Calculated properties

compound & symmetry & system & functional & result & experiment \\
\hline
In2GaSb2As & Imm2 & - & PBE+D3(BJ) & lowest optical phonon at the zone centre (negative if imaginary) 35.49 cm⁻¹ & - \\
PtCuAl2 & P3m1 & - & SevenNet-0 (machine-learned potential) & lowest optical phonon at the zone centre (negative if imaginary) 61.71 cm⁻¹ & - \\
PdPtNi2 & Pmm2 & - & EAM (force field) & lowest optical phonon at the zone centre (negative if imaginary) 84.13 cm⁻¹ & - \\
InS & C2/m & +1% (001) biaxial strain & PBE+D3(BJ) & lowest optical phonon at the zone centre (negative if imaginary) 49.72 cm⁻¹ & - \\
B2CSe & P3m1 & - & rev-vdW-DF2 & lowest optical phonon at the zone centre (negative if imaginary) 166.4 cm⁻¹ & - \\
γ-MoC & - & +0.5% axial strain in the [0001] direction & DFT-LDA & lowest optical phonon at the zone centre (negative if imaginary) 551.3 cm⁻¹ & - \\
SiGe & P-3m1 & - & DFT (PBEsol) & lowest optical phonon at the zone centre (negative if imaginary) 72.19 cm⁻¹ & - \\
wurtzite InP & P63mc & at 1.5 GPa & DFT (PBEsol) & lowest optical phonon at the zone centre (negative if imaginary) 48.01 cm⁻¹ & - \\
SrHfSi3O9 & P-6c2 & - & MACE-MPA-0 (machine-learned potential) & lowest optical phonon at the zone centre (negative if imaginary) 77.50 cm⁻¹ & - \\
TaV5N6 & P-6m2 & - & PET-OMat-S (machine-learned potential) & lowest optical phonon at the zone centre (negative if imaginary) 94.84 cm⁻¹ & - \\
Sn4Ge2SeTe5 & P3m1 & - & SevenNet-0 (machine-learned potential) & lowest optical phonon at the zone centre (negative if imaginary) 14.93 cm⁻¹ & - \\
LaBiAl2O6 & R32 & - & DFT (PBE) & lowest optical phonon at the zone centre (negative if imaginary) -86.01 cm⁻¹; mean electronic relative permittivity 5.831; long-wavelength refractive index (mean over directions) 2.415; birefringence (extraordinary less ordinary index) 0.028 & - \\
AlB2-type ThNi2 & - & - & MACE-MPA-0 (machine-learned potential) & lowest optical phonon at the zone centre (negative if imaginary) 75.14 cm⁻¹ & - \\
LaBiSc2O6 & P-3m1 & - & DFT (PBE) & lowest optical phonon at the zone centre (negative if imaginary) 31.55 cm⁻¹ & - \\
Ag2CrO4 & Cmcm & - & MACE-MPA-0 (machine-learned potential) & lowest optical phonon at the zone centre (negative if imaginary) 32.65 cm⁻¹ & - \\
NbNiAl2 & Fm-3m & - & r2SCAN meta-GGA & lowest optical phonon at the zone centre (negative if imaginary) 144.4 cm⁻¹ & - \\
KCaBi & P4/nmm & - & DFT-LDA & lowest optical phonon at the zone centre (negative if imaginary) 57.20 cm⁻¹ & - \\
ScZnAlC2 & P-4m2 & at a pressure of 4 GPa & DFT (PBEsol) & lowest optical phonon at the zone centre (negative if imaginary) 91.86 cm⁻¹ & - \\
rhombohedral LaAlO3 & R-3c & +1% (11-20) biaxial strain & DFT (PBEsol) & lowest optical phonon at the zone centre (negative if imaginary) -44.38 cm⁻¹; mean electronic relative permittivity 4.755; long-wavelength refractive index (mean over directions) 2.181 & unstrained LaAlO3 (R-3c): refractive index 2 (single crystal, at 611 nm); unstrained LaAlO3 (perovskite, R-3c): electronic permittivity 4.51 (single crystal, FTIR reflectivity with factorized TO-LO fit) \\
Sc4GaN5 & I4/mmm & - & PET-MAD-S 1.6+D3(BJ) (machine-learned potential) & lowest optical phonon at the zone centre (negative if imaginary) 38.58 cm⁻¹ & - \\
Ge3C & P21/m & - & PET-OMAD-S (machine-learned potential) & lowest optical phonon at the zone centre (negative if imaginary) -582.1 cm⁻¹ & - \\
AgCuO & Cmme & - & DFT (PBEsol) & lowest optical phonon at the zone centre (negative if imaginary) 33.67 cm⁻¹ & - \\
Ga4PAs2Sb & P3m1 & - & PET-MAD-S 1.6 (machine-learned potential) & lowest optical phonon at the zone centre (negative if imaginary) 48.06 cm⁻¹ & - \\
ScAlPAs & Pmn21 & using the InAlPAs cell parameters & DFT (PBEsol) & lowest optical phonon at the zone centre (negative if imaginary) 53.84 cm⁻¹ & - \\